Computed values

According to r²SCAN, Sr5P2O2 (P4/nmm) has an atomic volume of 24.8 Å³ per atom.
At the r²SCAN level, Tl2Mg3PdO8 (R-3m) shows a computed VBM–CBM gap of 1.54 eV.
At the r²SCAN+rVV10 level, Sn2IrO6 (Cmmm, no. 65) shows a computed VBM–CBM gap of 0.00 eV.
As measured, LiCrO2 (R-3m) has a Curie-Weiss temperature of -620 K (from the magnetic susceptibility). According to HSE06 fit to orders, O3-LiCrO2 (transition: Néel) has a θCW (HSE06, fit to magnetic configurations) of -302 K.
At the r²SCAN+rVV10 level, Ta5VBi2 (I4/mcm, no. 140) shows a ΔHf of 0.30 eV/atom.
According to r²SCAN+rVV10, SbB2O3F3 (P-1, no. 2) has an atomic volume of 12.0 Å³ per atom.
At the r²SCAN+rVV10 level, Ge2S3F2 (C2221, no. 20) shows a ΔHf of -1.16 eV/atom.
At the the learned potential PET-MAD, at its own relaxed structure and not DFT's level, Ba2O (Ibam, no. 72) shows a V0 (MLIP-relaxed structure) of 46.33 Å³ per atom, a MLIP formation energy (MLIP-relaxed structures) of -1.880 eV/atom and a ΔE_MLIP vs. competing phases (all phases MLIP-relaxed) of -19 meV atom⁻¹.
According to r²SCAN+U, RbMoO2 (R-3m, no. 166) has a bulk modulus B0 of 108 GPa.
According to GGA-PBEsol, BeCr2N3 (Cmc21) has a magnetization M of 0.00 μB/atom.
According to r²SCAN, CrCu11 (P2/c, no. 13) has a mass density of 8.90 g/cm3, an energy relative to competing phases of 49 meV atom⁻¹, a cohesive energy of 3.81 eV/atom and a density of states at the Fermi level of 0.31 per eV per atom.
As measured, Fe3O4 (magnetite, Fd-3m) has a density of 5.1 g/cm³ (296 K). According to r²SCAN+U, Fe3O4 (P41, no. 76) has a mass density of 5.11 g/cm3 and an energy relative to competing phases of -33 meV atom⁻¹.